DFT results

Crystal, Symmetry, Case, Functional, Remark, Result, experimental value
rock-salt NTi, -, -, MS2, -, atomic volume 9.5 A^3/atom, volume = 9.49 Å³/atom (diffraction)
tetragonal MgO6Sr2W, P4/mbm, -, PET-MAD-S 1.6 (machine-learned potential), -, ω_max(Γ) of the simulation cell 857.6 1/cm; total energy with respect to the I4/m-ordered phase 203.9 meV atom⁻¹, -
zinc-blende GaP, -, -1% biaxial strain parallel to (001), PET-OMat-S (machine-learned potential), without LO-TO splitting, top zone-centre optical mode 351 1/cm, "unstrained GaP (zinc blende, F-43m): highest zone-centre phonon = 367 cm⁻¹ (Raman spectroscopy)"
orthorhombic GeS, -, +1% biaxial strain parallel to (100), GW (G0W0 from PBE), -, calculated band gap E_g 1.67 eV, unstrained GeS (Pnma): band gap = 1.8 eV (300 K)
orthorhombic GaN6Sc5, Amm2, -1.5% biaxial strain parallel to (001), r2SCAN, -, m_h* (harmonic average over directions) 0.391 mₑ; energy difference ΔE with respect to the unstrained lattice 5.085 meV atom⁻¹; avg. in-plane stress (+ = tension) -4.004 GPa, -
trigonal CdIMgP, P3m1, -0.5% biaxial strain parallel to (0001), PBEsol+D3(BJ), -, atomic volume 28.2 A^3/atom, -
K2LaLuS4, C2/m, -, PBE, doubtful, m_e* 0.66 mₑ, -
orthorhombic AgW6, Fmmm, "+1.6% equibiaxial strain in (100), other strain components zero", PBEsol, -, DOS near E_F (about ±0.2 eV) 0.539 states/eV per atom; avg. in-plane stress (+ = tension) 8.765 GPa, -
rock-salt PbS, -, +2.4% axial strain in the [001] direction, PW91, -, m_h* (harmonic average over directions) 0.146 mₑ, unstrained PbS (Fm-3m): hole mass = 0.1 m_e
hcp Cu, P63/mmc, "+3% biaxial strain in the (11-20) plane, other dimensions held", MACE-MPA-0 (machine-learned potential), -, lowest zone-center optical phonon frequency (negative if imaginary) 87.38 1/cm, -
hexagonal AlTe4V, P-6m2, -, PBE+D3(BJ), -, formation energy from the elements -0.15 eV atom⁻¹, -
cubic Cl6CsRbSn, F-43m, -, PBE, doubtful, m_h* (harmonic average over directions) 2.025 mₑ, -